ZnSb2O6 (space group C2/m), at 15 GPa by HSE06+BSE -> 589 nm refractive index with excitonic contributions included 2.089
InCu6V (space group P4/mmm, no. 123), lattice fixed to that of VPd6In by PBEsol -> magnetic moment per atom 0.3 μ_B/atom
RuBaO4 (space group I4_1/a, no. 88) by PBEsol+DMFT (remark: not the ground state) -> largest lasting magnetic moment of any d shell in the paramagnetic regime 1.281 μB, highest instantaneous on-site magnetic moment of the d electrons 1.959 μB
ZrZnO3 (space group R3c, no. 161) by mTASK (remark: doubtful) -> directionally averaged hole effective mass (harmonic mean) 3.061 m_0
In5PSb4 (space group Cmmm, no. 65), P = 2 GPa by r2SCAN -> calculated band gap 0.0 eV
In2Zn3Se6 (space group R3, no. 146), uniaxial [11-20] strain of +2.25% by PBEsol -> average electron effective mass 0.10 m_0
Co6RhNi (space group Pmm2) by PBEsol -> magnetic moment per atom 1.4 μ_B/atom
Ga2RuMnGd (space group I-4m2, no. 119) by PBEsol -> density of states N(E) averaged over approximately EF ± 0.2 eV 0.555 states/eV per atom, spin polarization near the Fermi level -2.32 %, maximum local spin moment 6.935 μB
Mo2WTaC4 (space group P3m1, no. 156), (0001)-plane biaxial strain: -1% by r2SCAN -> strain perpendicular to the (0001) plane 0.380 %
Al2Cu4Co (space group I4mm, no. 107) by MACE-MPA-0 (machine-learned potential) -> B0 120 GPa
TaSn2Sc3Ca3O14 (space group P321, no. 150) by MACE-MPA-0 (machine-learned potential) (remark: without LO-TO splitting) -> maximum zone-center phonon frequency (no LO-TO splitting) 704 cm-1
ZrSiS4 (space group I41/a) by r2SCAN -> directionally averaged hole effective mass (harmonic mean) 0.586 m_0
P2O5 (space group P63/mmc) by HSE06+D3 (remark: doubtful) -> directionally averaged hole effective mass (harmonic mean) 1.894 m_0
Pb10Ca3Sr3 (space group C2, no. 5) by PBEsol -> mean atomic volume 31 Å3/atom
orthorhombic antiperovskite Ca3SiO (space group Pnma, no. 62), P = 1.5 GPa by r2SCAN -> calculated Eg (direct) 0.293 eV; vs expt.: Ca3SiO (Pnma) at ambient pressure: band gap 0.87 eV (powder, diffuse reflectance)
rutile VO2, uniaxial [110] strain of +1.5% by PBEsol+U -> magnetic moment per atom 0.3 μ_B/atom